crystal; space group; system; method; remark; result; experiment
Mn1 Nb4 Ru1; Pmma; -; DFT (LDA); -; mean density of states in a window of roughly ±0.4 eV centred on EF 0.799 states/eV per atom; -
C1 Lu3 Sn1; Pm-3m; -; OFR2; -; volume 20.7 Å³/atom; -
B20 manganese monogermanide; -; +3% strain along [001], no Poisson relaxation; DFT-r2SCAN; -; magnetization M 1.17 μB/atom; "unstrained MnGe (B20, P213): saturation moment per atom 0.95 μB (in a saturating field, 5 K, approximate; field-induced technical saturation above about 13 T, helimagnet, magnetization curves)"
S8 Sb3 V1; R-3m; -; PBEsol+SOC; -; "mean density of states in a window of roughly ±0.4 eV centred on EF 0.323 states/eV per atom; maximum local spin moment 1.247 Bohr magnetons; largest orbital moment magnitude on any atom 0.018 Bohr magnetons"; -
B3 In1 N2 P2; Pmm2; biaxially strained by -1.5% in the (010) plane; mBJ; -; "lowest photon energy hν with α ≥ 10 μm⁻¹ 1.009 eV; power reflection coefficient at 589 nm 30.73 %; index of refraction n for 589 nm light 3.041; extinction coefficient k at 589 nm 1.110; index of refraction n for 193 nm light 2.019; extinction coefficient k at 193 nm 0.989"; -
Mo2NbSnS8; Amm2; -; HSE06+D3(BJ); -; mean density of states in a window of roughly ±0.4 eV centred on EF 0.245 states/eV per atom; -
dipotassium tellurate (K₂TeO₄); I4/mmm; -; DFT-PBEsol; -; "harmonic mean of the directional hole effective masses 2.101 m0; Hill-averaged shear modulus GH 41.67 GPa; VRH-averaged elastic modulus E 104.7 GPa; second-order elastic constant C11 210.5 GPa; second-order elastic constant C12 22.12 GPa"; -
RbTl3I4; Cmmm; -; DFT-r2SCAN; -; volume 45.5 Å³/atom; -
Cu2 Mg1 Si2 Zn3; P3m1; -; OFR2; -; mean density of states in a window of roughly ±0.2 eV centred on EF 0.278 states/eV per atom; -
Cd1 Mg1 Pb2 Sn2 Te6; C2; -; optB88-vdW; doubtful: it includes the strain energy of another functional's geometry; E_f -0.44 eV atom⁻¹; -
Cu5Au5Sn2; P2; at 5 GPa; DFT-r2SCAN; -; "longest Sn bond length in the first coordination shell 2.932 angstrom; change in cell volume -3.412 %"; -
vanadium aluminum carbide MAX phase; P6₃/mmc; biaxially strained by -1.6% in the (11-20) plane; vdW-DF2; -; volume 12.2 Å³/atom; -
In3 Os1; P4₂/mnm; -; DFT-PBEsol; -; conduction-band effective mass 0.54 m0; -
C₅H₅ClIN; P2₁/m; -0.75% uniaxial deformation along [001]; MACE-MPA-0+D3(BJ) (machine-learned potential); doubtful: it relaxed to a cell whose proportions differ from the given one's by over 8%; volume 14.6 Å³/atom; unstrained C5H5ClIN (P21/m): volume 14.63 Å³/atom (295 K, diffraction)
Hg1 Pb2 Sr4; R-3m; -; DFT-r2SCAN; -; volume 37.8 Å³/atom; -
Cr8Co; I4/mmm; +3% biaxial strain in the (001) plane; MACE-MPA-0 (machine-learned potential); -; volume 12.2 Å³/atom; -